Simulation summary

CdMgTe₂ (R3m, No. 160); BLYP; V/N 37.7 Å³/atom
GeSiO₄ (P2₁/c, No. 14), uniaxial strain ε = +2% along [001]; PET-OMAD-S+D3(BJ) (machine-learned potential); V/N 8.6 Å³/atom
MgZn3GeO6 (R3m); DFT (PBE); V/N 11.6 Å³/atom
Cs₂Ge₂Cl₃Br₃ (P-4m2, No. 115), external pressure of 2 GPa; DFT (PBE); V/N 30.8 Å³/atom
FeMnGe₄ (I422, No. 97); MACE-MPA-0 (machine-learned potential); V/N 15.0 Å³/atom
Sn₄PbSe₅ (I4/mmm, No. 139); PET-OMat-S (machine-learned potential); V/N 28.3 Å³/atom
ZrHf₄N₅ (Immm, No. 71); DFT (PBE); V/N 11.8 Å³/atom
MgAu₄Ge (P-6m2, No. 187); SevenNet-l3i5 (machine-learned potential); V/N 18.2 Å³/atom
MoWTe₄ (P-6m2, No. 187); PET-OMat-S+D3(BJ) (machine-learned potential); V/N 24.3 Å³/atom
Pd₂TaScSi₂ (R3m, No. 160); PET-OMat-S (machine-learned potential); V/N 18.0 Å³/atom
Ti₃C₂Ge (P6₃/mmc, No. 194), (0001) biaxial strain, ε = +0.75%; DFT (PBEsol); V/N 12.1 Å³/atom
SnZn₂GeO₆ (R3, No. 146), (0001) biaxial strain, ε = -3%; rigid-ion Morse (force field); V/N 9.8 Å³/atom
InAlAsSb (Pm); SevenNet-0 (machine-learned potential); V/N 29.6 Å³/atom
Y3Sc2AlN6 (P3m1), -2% biaxial strain in the (0001) plane; MACE-MPA-0 (machine-learned potential); V/N 12.3 Å³/atom
NiSi₂ (I4/mcm, No. 140); rVV10; V/N 12.8 Å³/atom [experimental value: NiSi2 (Fm-3m): volume = 13.17 Å³/atom (diffraction)]
Bi₂GaTl (P4/mmm, No. 123), external pressure of 6 GPa; revPBE; V/N 27.4 Å³/atom